Computed values

Y2MnNiO6 (P-6m2)
functional: DFT (PBE)
magnetic moment per atom: 0.38 μB/atom
experimental value: Y2MnNiO6 (P21/c): saturation moment per atom 0.497 μB (polycrystal, 5 K, magnetization up to 5 T)

Ca2HfRuO6 (P4/mmm), keeping the Sr2HfRuO6 lattice
functional: DFT (PBE)
remark: doubtful
magnetic moment per atom: 0.21 μB/atom

La2TiMnS6 (Fm-3m)
functional: DFT (PBEsol)
magnetic moment per atom: 0.28 μB/atom

KCrP2O7 (C2), keeping the KCrAs2O7 lattice
functional: DFT (PBEsol)
magnetic moment per atom: 0.27 μB/atom

NaCl-type GdN, -4.5% (001) biaxial strain
functional: DFT (PBEsol)
magnetic moment per atom: 3.49 μB/atom
experimental value: unstrained GdN (Fm-3m): saturation moment per atom 3.3 μB (0 K)

L10 CoPd
functional: DFT-LDA
magnetic moment per atom: 1.11 μB/atom
experimental value: CoPd (alloy, Fm-3m): saturation moment per atom 1.165 μB (magnetic induction)

V2S5 (Cmmm)
functional: WC
magnetic moment per atom: 0.12 μB/atom

SrNdV2O5 (P4/mmm)
functional: HSE06 hybrid DFT
remark: doubtful
magnetic moment per atom: 0.89 μB/atom

MnFe5 (P2/m), +0.5% (010) biaxial strain
functional: DFT (PBEsol)
magnetic moment per atom: 1.88 μB/atom

Pd3Co (C2/c)
functional: r2SCAN meta-GGA
magnetic moment per atom: 0.77 μB/atom
experimental value: Pd3Co (phase not stated): saturation moment per atom 0.85 μB (extrapolated to 0 K and infinite field, magnetic induction)

NiCoF2Cl2 (Cmmm)
functional: DFT (PBEsol)
magnetic moment per atom: 0.17 μB/atom

MnFePtNi5 (P4/mmm), -3% (100) biaxial strain
functional: DFT (PBEsol)
magnetic moment per atom: 1.19 μB/atom

K2LiOs2O6 (R-3), -1.6% uniaxial strain along [0001]
functional: DFT (PBE)
magnetic moment per atom: 0.09 μB/atom

MnFeO3 (R3c), P = 6 GPa
functional: DFT (PBEsol)
magnetic moment per atom: 0.60 μB/atom

MnZr2MoB8 (Pmmm)
functional: AM05
magnetic moment per atom: 0.26 μB/atom

Mn2NiAuSb2 (R3m)
functional: WC
magnetic moment per atom: 1.47 μB/atom

NiVF5 (C2/c)
functional: PBE+U
magnetic moment per atom: 0.57 μB/atom

PtNi5 (Pmmm)
functional: DFT (PBEsol)
magnetic moment per atom: 0.61 μB/atom

Fe2Co3Au3 (Pmmm), P = 16 GPa
functional: DFT (PBE)
magnetic moment per atom: 1.35 μB/atom

Mn2Co2N (Cmmm), uniaxially strained by +1.5% along [100], zero transverse strain
functional: DFT (PBE)
magnetic moment per atom: 1.42 μB/atom

Fe4PtNi5 (P2/m)
functional: LAK
magnetic moment per atom: 1.57 μB/atom

CrAsS4, sheet
functional: DFT (PBE)
remark: not the ground state
magnetic moment per atom: 0.50 μB/atom

BaSrMn2O5 (Pmc21), ferromagnetic order
functional: HSE06 hybrid DFT
magnetic moment per atom: 0.89 μB/atom

NiAl2F9 (Cmcm)
functional: PBE+U
magnetic moment per atom: 0.00 μB/atom